Calculated properties

rhombohedral Ca3 O6 W1 (R-3) by r²SCAN+U → net magnetization 0.00 μB/atom
rhombohedral Li1 Sc1 Zn17 (R3m) by r²SCAN+rVV10 → net magnetization 0.00 μB/atom
YFe3 (P63/mmc) by r²SCAN → net magnetization 1.62 μB/atom; vs experimental value: YFe3 (R-3m): net moment 1.33 μB/atom (at 2 K, by SQUID magnetometry, on a polycrystal)
triclinic Ag8 Ca1 Cd3 Ga8 S32 Zn12 (P1) by r²SCANh → net magnetization 0.00 μB/atom
Al5Sb3Te3 (Cm) by r²SCAN → net magnetization 0.00 μB/atom
orthorhombic Al1 As2 Na3 (Ibam) by r²SCAN → net magnetization 0.00 μB/atom
orthorhombic ordered Ge0.125Si0.875O2 (Immm) by r²SCAN → net magnetization 0.00 μB/atom
hexagonal Ni1 Re3 (P63/mmc) by r²SCAN → net magnetization 0.00 μB/atom
tetragonal Co1 Sc2 (I4/mcm) by r²SCAN+rVV10 → net magnetization 0.00 μB/atom
orthorhombic Hf1 Mn1 Si2 (Pbam) by r²SCAN → net magnetization 0.00 μB/atom
tetragonal Sc1 Sn1 Zr2 (P4/mmm) by r²SCAN (remark: the magnetic order is undecided) → net magnetization 0.00 μB/atom
monoclinic As2 Hg1 (C2/m) by r²SCAN+D4 → net magnetization 0.00 μB/atom
rhombohedral Au1 Bi1 O2 (R-3m) by r²SCAN → net magnetization 0.00 μB/atom
tetragonal Be1 Cu2 Si1 Te4 (I-42m) by HSE06+D3 → net magnetization 0.00 μB/atom
tetragonal Ag3 Sb1 Se4 (I-42m) by HSE06+D3 → net magnetization 0.00 μB/atom
Ag8Hg16In7TcSe32 (P1) by r²SCAN+rVV10 (remark: the magnetic order is undecided) → net magnetization 0.00 μB/atom